DFT results

rhombohedral Pb2Be2S3Se (R3m, rhombohedral) / MACE-MPA-0+D3(BJ) (machine-learned potential) (remark: doubtful: it relaxed to a cell whose proportions differ from the given one's by over 8%) / bulk modulus: 34 GPa
TiNbN2 (R-3m), on the lattice of TiVN2 / PBEsol / density of states within about 0.2 eV of the Fermi level: 0.358 states/eV per atom / mean Fermi velocity: 8.254 10⁵ m/s
trigonal PbMg2Cl6 (P-31m, trigonal), shear strain of +3.38% between the [1-100] and [11-20] directions / HSE06+BSE / median energy of the optical transitions: 6.882 eV
trigonal In2AlN2As (P3m1, trigonal), +2% equibiaxial strain in (0001), other strain components zero / PBEsol (remark: doubtful) / energy relative to the unstrained cell: 9.021 meV/atom
WMo3SSe7 (P3m1) / SG4 (remark: doubtful: it includes the strain energy of another functional's geometry) / energy of formation: -0.69 eV per atom
monoclinic C4H11NO2 (P2_1/c, monoclinic) / rVV10 / volume: 7.6 Å³ per atom [lab value: volume = 7.95 Å³/atom (200 K, diffraction)]
orthorhombic CaB2O4 (Cccm, orthorhombic) / SCAN / median energy of the optical transitions: 14.09 eV
Co2Cu5Al (R-3m), +1.5% uniaxial strain along [0001] / PBEsol / density of states within about 0.2 eV of the Fermi level: 0.625 states/eV per atom / spin polarisation near the Fermi level: -44.49 % / largest spin moment on one atom: 1.590 μB / energy relative to the unstrained cell: 2.016 meV/atom / uniaxial stress, positive in tension: 3.757 GPa